formula; symmetry; functional; result; measured
CaMgFe4P4; P4/mmm; r2SCAN+rVV10; "mass density 5.12 g/cm3; cohesive energy 4.40 eV/atom; Fermi-level density of states 0.358 per eV per atom"; -
Fe₅RhSi₂; P4̄m2; r2SCAN; E_form -0.3 eV/atom; -
PrRu2Si2; I4/mmm; PBE; E_form -0.9 eV/atom; -
BaGa₂SiTe₆; P1; HSE06; calculated band-gap energy 1.9 eV; -
ScHTe; P6̄m2; r2SCAN; "shear modulus of elasticity 57 GPa; elastic modulus 138 GPa"; -
LaHSe; P6̄m2; diffusion Monte Carlo on cohesion (with LDA's fixed nodes); DMC atomization energy per atom 4.90 eV/atom; -
SiCCl₂F₆; P4̄2m; r2SCAN+rVV10; "mass density 2.11 g/cm3; energy relative to competing phases 25 meV per atom; cohesive energy 4.31 eV/atom"; -
RbCrH₂O; Ama2; r2SCAN; average volume per atom 15 Å^3/atom; -
theta-Al2O3; C2/m; the RPA on formation and cohesion (on PBEsol's orbitals); "energy of formation from the elements within the RPA -3.31 eV/atom; E_coh (RPA) 6.03 eV/atom"; "Al2O3 (phase not stated): cohesive energy = 3077 kJ/mol (atomization enthalpy at 298 K, from tabulated formation and atomization enthalpies, thermochemical cycle); Al2O3 (α, R-3c): formation enthalpy = -1675.7 kJ/mol"
Cs₂AgH₃; C2/m; r2SCAN; "mass density 4.01 g/cm3; cohesive energy 2.05 eV/atom"; -
LuBiO₃; Pnma; HSE06; calculated smallest direct band-gap energy Eg,dir 3.62 eV; -
ThHfPt₂; P2₁/m; r2SCAN; average volume per atom 22 Å^3/atom; -
GaOF; Pmmn; r2SCAN+rVV10; calculated band-gap energy 3.9 eV; -
NbMnSi; P-62m; r2SCAN; "mass density 6.77 g/cm3; Fermi-level density of states 0.53 per eV per atom"; -
LiScPtZn; F4̄3m; r2SCAN; average volume per atom 16 Å^3/atom; -
IrPb₂; Fd3̄m; r2SCAN; "mass density 12.09 g/cm3; energy relative to competing phases 252 meV per atom; cohesive energy 4.00 eV/atom; Fermi-level density of states 0.32 per eV per atom"; -
Mg₂NiMnO₄; P4/mmm; PBE; E_form -1.8 eV/atom; -
Sc₅SnS₄; R3̄m; PBE; average volume per atom 19 Å^3/atom; -
RbAl₂F₇; P2/m; PBE0; calculated band-gap energy 9.9 eV; -
Rb₃Au₃PbTe; R3m; r2SCAN+rVV10; E_form -0.5 eV/atom; -
MnCo3; Pm-3m; r2SCAN; E_form 0.0 eV/atom; -
FeInO₃; R3m; r2SCAN; magnetisation μ_0M computed with the r²SCAN functional 0.00 T; -
Sm₅Ge₃C; P6₃/mcm; the Hubbard-I limit (on PBEsol, with multiplets scaled to measurement); "energy of the unoccupied 4f level above the Fermi level 1.48 eV; Hubbard-I lanthanide valency 3"; -
In₃GaBr₄; Pmm2; r2SCAN+rVV10; E_form -0.7 eV/atom; -